DFT results

HSEsol run on VCl3 in R-3 finished: calculated band gap = 2.4 eV; vs experimental value: VCl3 (R-3): band gap 2.08 eV (film, 1 layer, 4.3 K, scanning tunnelling spectroscopy)
RPBE run on tetragonal BiOI in P4/nmm (remark: it relaxed far from the starting structure) finished: calculated band gap = 1.5 eV; vs experimental value: band gap 1.8 eV (PbFCl type, approximate)
BEEF-vdW run on K2Au2SnS4 in P-1 finished: calculated band gap = 1.7 eV; vs experimental value: band gap 2.78 eV
HSE06 hybrid DFT run on inverse spinel CuFe2O4 in Imma finished: calculated band gap = 2.6 eV